DFT results

When Zr2TiVSi4 in #25 (at 12 gigapascals) is calculated with DFT-PBEsol, the density of states within about 0.2 eV of the Fermi energy is 0.487 states/eV per atom.

We ran HSE06@PBE on GeSi5N8 in #82 (biaxially strained by +2.25% in the (100) plane) and found that its calculated minimum direct energy gap is 4.941 eV.

We ran DFT-PBEsol on CoAl in P213 and found that its magnetic moment per atom is 0.00 Bohr magnetons per atom.

We ran DFT (LDA) on SrAl2HfO6 in R32 (remark: doubtful) and found that its hole eff. mass (directional harmonic avg.) is 1.957 m0.

When a 2D sheet of BN is calculated with r2SCAN+D3(BJ), the EA is 0.80 eV.

We ran DFT (LDA) on Mg3ZnO4 in #8 and found that its mean atomic volume is 11.7 Å³ per atom.

When Mg5ZnSe6 in #123 is calculated with HSEsol, the calculated band gap is 1.38 eV.

As measured, unstrained SiC (27R, R3m) has a = 3.08, c = 68 Å and a density of 3.21 g/cm³. When 27R-SiC in R3m (+2% uniaxial strain along [1-100]) is calculated with DFT-PBEsol, the lattice constant a is 3.123 Å, the cell parameter along the c axis is 67.92 Å, the calculated density is 3.171 g cm⁻³, the average nearest-neighbor distance ⟨d_NN⟩ is 1.892 Å, the minimum first-shell distance around C is 1.891 Å and the longest C bond length in the first coordination shell is 1.909 Å.

We ran DFT-PBEsol on MgZn3O4 in #38 (-3.6% strain applied along the [010] axis) and found that its lattice constant a is 3.220 Å, its length of lattice vector b is 6.219 Å, its cell parameter along the c axis is 9.351 Å, its calculated density is 5.044 g cm⁻³, its average nearest-neighbor distance ⟨d_NN⟩ is 1.963 Å and its minimum first-shell distance around O is 1.957 Å.

When Ir3Ni3Cd8 in #12 (biaxially strained by +1.6% in the (010) plane) is calculated with DFT-PBE, the lattice constant a is 9.612 Å, the length of lattice vector b is 4.264 Å, the cell parameter along the c axis is 13.00 Å, the calculated density is 10.86 g cm⁻³, the average nearest-neighbor distance ⟨d_NN⟩ is 2.678 Å and the minimum first-shell distance around Ni is 2.528 Å.

Measurements on ZnTe (F-43m) find a density of 5.6 g/cm³ (zincblende, 300 K) and a = 6.1 Å (cubic). We ran DFT (LDA) on ZnTe and found that its calculated density is 5.910 g cm⁻³, its average nearest-neighbor distance ⟨d_NN⟩ is 2.602 Å, its lattice constant a is 6.008 Å and its average of the 4 shortest interatomic distances from the Te site is 2.602 Å.

In the lab, unstrained ZrRu (Pm-3m) shows a volume of 17.21 Å³/atom (diffraction). We ran DFT (LDA) on CsCl-type ZrRu (biaxially strained by -2.4% in the (001) plane) and found that its mean atomic volume is 16.1 Å³ per atom.

When CdSn5O6 in Pmm2 (-1.5% biaxial strain in the (001) plane) is calculated with PBE+D3(BJ), the longest O bond length in the first coordination shell is 2.732 Å and the out-of-plane strain normal to (001) is 0.646 %.

We ran DFT-PBE on V2Sn2S7Se in #8 (FM state) and found that its calculated band gap is 0.00 eV.

We ran DFT-r2SCAN on SnSi5 in #156 and found that its calculated band gap is 0.22 eV.

We ran GFN1-xTB (tight binding) on WNbSSe3 in #156 and found that its density of states within about 0.2 eV of the Fermi energy is 0.798 states/eV per atom.

When TaTiC2 in P4/mmm is calculated with WC, the density of states within about 0.2 eV of the Fermi energy is 0.296 states/eV per atom and the average Fermi velocity is 6.967 10⁵ m/s.

When GaAlNP in #156 (biaxially strained by +2% in the (0001) plane) is calculated with DFT (LDA) (remark: without LO-TO splitting), the maximum zone-center phonon frequency (no LO-TO splitting) is 553 1/cm.

Experiment gives MgTe (P63mc) at ambient pressure a volume of 32.42 Å³/atom (diffraction). We ran PBE+D3 on NaCl-type MgTe (at 3 gigapascals) and found that its mean atomic volume is 24.5 Å³ per atom.

When Mn3AlB in #221 (at 10 gigapascals) is calculated with DFT-PBE (remark: doubtful), the spin polarization near the Fermi level is -39.06 %.

When Nb2TaGeO8 in #25 is calculated with SevenNet-l3i5 (machine-learned potential) (remark: doubtful: it relaxed to a cell whose proportions differ from the given one's by over 8%), the lowest optical phonon frequency at Γ (imaginary shown as negative) is -153.1 1/cm.

When TiMo2TaS8 in #156 is calculated with PBE+D3(BJ), the calculated density is 5.236 g cm⁻³, the average nearest-neighbor distance ⟨d_NN⟩ is 2.422 Å, the lattice constant a is 3.224 Å, the cell parameter along the c axis is 23.86 Å and the average of the 6 shortest interatomic distances from the Ta site is 2.451 Å.

We ran PW91 on Bi3As5 in #160 (remark: doubtful) and found that its density of states within about 0.2 eV of the Fermi energy is 0.086 states/eV per atom.

In the lab, unstrained CuGaO2 (phase not stated) shows an optical gap of 3.6 eV (direct absorption edge, at F and L points). We ran WC on 2H-CuGaO2 (biaxially strained by +3% in the (0001) plane) and found that its calculated band gap is 0.75 eV.

We ran DFT-r2SCAN on YSc2AlN4 in #8 and found that its lattice constant a is 10.52 Å, its length of lattice vector b is 3.163 Å, its cell parameter along the c axis is 5.651 Å, its calculated density is 4.675 g cm⁻³, its average nearest-neighbor distance ⟨d_NN⟩ is 2.141 Å and its β angle of the conventional unit cell is 98.41 deg.

We ran DFT (LDA) on MgLaYO4 in I4mm (at 4 GPa) (remark: doubtful) and found that its hole eff. mass (directional harmonic avg.) is 1.635 m0.

We ran MACE-MPA-0 (machine-learned potential) on Au2Ga2SbBi3 in #6 and found that its arithmetic mean of the Voigt and Reuss shear moduli is 10.84 GPa, its VRH Young's modulus is 29.57 GPa, its Poisson's ratio from the Hill-averaged bulk and shear moduli is 0.364, its speed of sound (longitudinal, polycrystalline) is 2.250 km/s, its transverse sound velocity v_t of the polycrystalline aggregate is 1.040 km/s and its Debye temperature (elastic) is 116.9 K.

We ran DFT-PBEsol on Rb2AgInCl6 double perovskite (biaxially strained by -1.5% in the (001) plane) and found that its electron effective mass m* is 0.26 m0.

We ran Stillinger-Weber (force field) on Hg3SSeTe in #156 (remark: without LO-TO splitting) and found that its maximum zone-center phonon frequency (no LO-TO splitting) is 329 1/cm.

Experimentally, unstrained Mg2P2O7 (C2/m) has a volume of 10.69 Å³/atom (diffraction). We ran DFT-PBEsol on beta-Mg2P2O7 in C2/m (-1.6% biaxial strain in the (001) plane) and found that its mean atomic volume is 10.5 Å³ per atom.

When NiSi (Pnma) is measured, the bulk modulus is 165 GPa (powder, 300 K, synchrotron X-ray diffraction in a diamond anvil cell). We ran DFT-PBEsol on CsCl-type NiSi and found that its bulk modulus K is 192 GPa.

When Na2PtH6 in Fm-3m is calculated with GW (G0W0@PBE), the calculated minimum direct energy gap is 6.613 eV.